Fe$_{2}$PbOS$_{2}$ [Pmmn, no. 59] by PBEsol → formation energy -0.58 eV/atom
ordered InAs$_{0.4}$Sb$_{0.6}$ [R3m, no. 160] by TPSS (remark: doubtful: it includes the strain energy of another functional's geometry) → formation energy -0.10 eV/atom
Cr$_{2}$SbBr$_{2}$I [Pmm2, no. 25] by rev-vdW-DF2 → formation energy -0.39 eV/atom
Ir2PtNi [Pmmm] by PET-OMat-S (machine-learned potential) → formation energy 0.07 eV/atom
GaAl5Sb6 [Pm] by PET-OMAD-S (machine-learned potential) → formation energy -0.12 eV/atom
YNiO3 [Pnma] by PBE+U → formation energy -2.52 eV/atom
NbZr2TiO8 [P-4m2] by PW91 (remark: doubtful: it includes the strain energy of another functional's geometry) → formation energy -3.07 eV/atom
dicalcium silicide (Ca$_{2}$Si) [Fm$\bar{3}$m, no. 225] by r2SCAN+D3(BJ) → formation energy -0.54 eV/atom [experiment: Ca2Si (Pnma): formation enthalpy -168 kJ/mol (powder, 298 K, Knudsen effusion mass spectrometry and microbalance)]
Pd$_{5}$PtSi$_{3}$ [Amm2, no. 38] by PBE → formation energy -0.66 eV/atom
ZnMg$_{2}$S$_{3}$ [P$\bar{3}$m1, no. 164] by PBEsol → formation energy -1.16 eV/atom
fluorite-type SrCl2 [Fm-3m], started as Pbcn by PBEsol → formation energy -2.58 eV/atom [experiment: formation enthalpy -828.9 kJ/mol, or -2.864 eV/atom (cubic, 298 K)]
KB$_{2}$C$_{6}$ [Amm2, no. 38] by PET-OMat-S (machine-learned potential) → formation energy -0.08 eV/atom
Fe3CoPdNi [P4mm] by PET-OMat-S (machine-learned potential) → formation energy 0.02 eV/atom
Ca2HfSnO6 [P4/mmm] by MACE-MPA-0 (machine-learned potential) → formation energy -2.82 eV/atom
AgIrO$_{3}$ [Fd$\bar{3}$m, no. 227] by LDA → formation energy -0.75 eV/atom
Na2AgSbBr6 [Fm-3m] by LAK (remark: doubtful: it includes the strain energy of another functional's geometry) → formation energy -1.06 eV/atom
PbSO4 [Pmn21] by PW91 (remark: doubtful: it includes the strain energy of another functional's geometry) → formation energy -1.53 eV/atom [experiment: PbSO4 (anglesite, Pnma): formation enthalpy -919.94 kJ/mol (298 K)]
TiSi2O6 [C222] by PBEsol → formation energy -2.91 eV/atom
Ta2Nb4C3N3 [P3m1] by MACE-MPA-0 (machine-learned potential) → formation energy -0.78 eV/atom
Mn$_{16}$Hf$_{6}$GeSi$_{6}$ [R3m, no. 160] by PBE → formation energy -0.45 eV/atom
ordered CaZr$_{0.5}$Ti$_{0.5}$O$_{3}$ [Pmm2, no. 25] by PBE → formation energy -3.14 eV/atom
ordered Sr$_{0.5}$Ca$_{0.5}$RuO$_{3}$ [I$\bar{4}$2m, no. 121] by PBEsol (remark: doubtful: it includes the strain energy of another functional's geometry) → formation energy -1.89 eV/atom
CuSe2 [Pa-3] by PBEsol → formation energy -0.11 eV/atom [experiment: CuSe2 (phase not stated): formation enthalpy -10.3 kcal/mol (298 K)]
ordered GaAs$_{0.75}$P$_{0.25}$ [P$\bar{4}$3m, no. 215] by PBEsol → formation energy -0.32 eV/atom